DFT results

Task: estimate the HISS result for Mn2Hf2CSi2 in I4/mmm (spins alternating (001) planes).
Answer: magnetic moment 0.00 μB/atom

Q: What does r2SCAN+D3(BJ) give for NbMoSe<sub>4</sub> in R3m?
A: The DOS within ~0.4 eV of E<sub>F</sub> is 0.380 states/eV per atom.

Task: estimate the r2SCAN result for Nb4WCr3N4 in Amm2 (+1% uniaxial strain along [100]).
Answer: maximum distance from N to its first-shell neighbors 2.338 angstrom and mean transverse strain ε<sub>trans</sub> -0.266 %

Q: What does SevenNet-l3i5 (machine-learned potential) give for NbRu<sub>3</sub> in I4/mmm (-3.6% uniaxial strain along [001])?
A: The volume is 15.0 Å³ per atom.

Q: What does PBEsol give for Rb4CdAs2 in R-3m (on the lattice of K4CdAs2)?
A: The bulk elastic modulus is 22 GPa.

Task: estimate the SevenNet-0 (machine-learned potential) result for Hg<sub>2</sub>GePbP<sub>4</sub> in I-4.
Answer: C<sub>44</sub> 18.25 GPa, Poisson's ratio (Hill) 0.373, polycrystalline longitudinal sound velocity 3.417 km/s, polycrystalline shear wave velocity 1.536 km/s and Debye temperature from elastic constants 174.2 K

Q: What does PBEsol give for IrCuAl2 in Cmme (-0.8% uniaxial strain along [010])?
A: The volume is 13.2 Å³ per atom.

Q: What does r2SCAN give for Ba<sub>2</sub>Pt<sub>4</sub>GeSb<sub>3</sub> in P-4m2 (+1.6% biaxial strain in the (110) plane)?
A: The unit cell dimension a is 4.707 angstrom, the unit cell dimension c is 10.74 angstrom, the ρ is 10.43 g/cm3, the mean distance to the closest neighbouring atom is 2.855 angstrom, the distance from platinum to the closest atom in its first coordination shell is 2.654 angstrom and the maximum distance from Pt to its first-shell neighbors is 2.790 angstrom.

Q: What does PBEsol+D3(BJ) give for In<sub>4</sub>Bi in P-3m1 (+3.6% shear strain between [0001] and [11-20])?
A: The DOS within ~0.2 eV of E<sub>F</sub> is 0.417 states/eV per atom, the E<sub>strained</sub> − E<sub>unstrained</sub> is 1.113 meV per atom and the shear stress is 0.359 GPa.

Task: estimate the mTASK result for CuRh<sub>5</sub>Al<sub>9</sub> in R3 (at 3 GPa).
Answer: computed band gap 0.00 eV

Task: estimate the r2SCAN+SOC result for Nb<sub>5</sub>W<sub>2</sub> in R-3m.
Answer: DOS within ~0.2 eV of E<sub>F</sub> 0.978 states/eV per atom

Q: What does r2SCAN give for Ru<sub>5</sub>Si<sub>3</sub> in Cmmm?
A: The volume is 12.9 Å³ per atom.

Task: estimate the r2SCAN result for andalusite (Al<sub>2</sub>SiO<sub>5</sub>).
Answer: reciprocal of the direction-averaged inverse hole effective mass 3.191 m_0

Task: estimate the TM result for Na<sub>2</sub>AlGaSSe<sub>3</sub> in P1.
Answer: electron effective mass 0.25 m_0

Q: What does MVS give for Sc<sub>3</sub>YN<sub>2</sub> in P6<sub>3</sub>/mmc (at 2 GPa)?
A: The DOS within ~0.4 eV of E<sub>F</sub> is 0.689 states/eV per atom.

Q: What does HSE03 give for MgCdPd<sub>4</sub>Ga<sub>2</sub> in P4/mmm?
A: The DOS within ~0.2 eV of E<sub>F</sub> is 0.362 states/eV per atom.

Q: What does r2SCAN+D3(BJ) give for In<sub>3</sub>As<sub>2</sub>Sb in P-3m1 (-1.2% uniaxial strain along [0001])?
A: The computed band gap is 0.00 eV.

Q: What does HSE06 give for TiMo<sub>5</sub> in P-3m1?
A: The DOS within ~0.2 eV of E<sub>F</sub> is 0.467 states/eV per atom.

Task: estimate the PBEsol result for GaS in P63/mmc (started as wurtzite) (remark: doubtful).
Answer: ρ 4.028 g/cm3 and unit cell dimension a 4.373 angstrom
In experiments on GaS (hexagonal, P63/mmc), the density is 3.75 g/cm³.

Task: estimate the r2SCAN result for CrPt<sub>6</sub>Cu in Fm-3m (at 6 GPa).
Answer: DOS within ~0.2 eV of E<sub>F</sub> 1.116 states/eV per atom, near-E<sub>F</sub> spin polarization 10.73 % and maximum atom-resolved spin moment 2.854 μ_B

Q: What does HSE06 give for Cd<sub>2</sub>Zn<sub>2</sub>Se<sub>3</sub>Te in C2 (-1% biaxial strain in the (001) plane)?
A: The volume is 27.0 Å³ per atom.

Q: What does HSE06 give for LuPo in Fm-3m?
A: The volume is 30.3 Å³ per atom.
Experimentally, it has a volume of 29.20 Å³/atom (diffraction).

Q: What does PET-OMAD-S (machine-learned potential) give for As<sub>4</sub>Te<sub>3</sub> in R-3m (+1.6% biaxial strain in the (0001) plane)?
A: The volume is 25.2 Å³ per atom.

Task: estimate the LDA result for RuMo5Cu2 in P-6m2.
Answer: DOS within ~0.2 eV of E<sub>F</sub> 1.107 states/eV per atom